{"compound": "NaScTe2", "space_group": "P-3m1, #164", "method": "HSE", "calculated bandgap energy [eV]": 1.48, "observed": "NaScTe2 (R-3m): band gap 1.2 eV (powder, optical absorption)"}
{"compound": "Zr2N2O", "space_group": "I4/mmm", "method": "CAM-B3LYP", "calculated bandgap energy [eV]": 5.74}
{"compound": "RuPt4", "space_group": "I4/m, #87", "method": "WC", "calculated bandgap energy [eV]": 0.00}
{"compound": "spinel CdGa2O4", "method": "HSE", "calculated bandgap energy [eV]": 3.40, "observed": "band gap 3.5 eV (powder, diffuse reflectance)"}